- tetragonal Hf₃ZrGe₄Sb₄ (I4mm), at 4 GPa: PET-OMat-S (machine-learned potential) volume 20 Å³/atom
- AlTaO4 (F-43m): r2SCAN meta-GGA volume 24 Å³/atom [experiment: AlTaO4 (C2/m): volume = 11.73 Å³/atom (diffraction)]